DFT results

| formula | symmetry | measured | method | result |
|---|---|---|---|---|
| Sr2La2Ag2SeS5 | Cm | - | r²SCAN | lattice parameter a 18.09 Å; unit-cell parameter b 4.129 Å; c 8.514 Å; D_calc 4.894 g/cc; average nearest-neighbor distance ⟨d_NN⟩ 2.799 Å; ∠(a, c) of the conventional cell 104.2 deg |
| Ca2SnO4 | Pbam | a = 5.75, b = 9.699, c = 3.266 Å (orthorhombic Pb2PtO4-type, powder XRD, on the paper's own axes) | r²SCAN | lattice parameter a 5.745 Å; unit-cell parameter b 9.713 Å; c 3.266 Å; D_calc 4.790 g/cc; average nearest-neighbor distance ⟨d_NN⟩ 2.154 Å |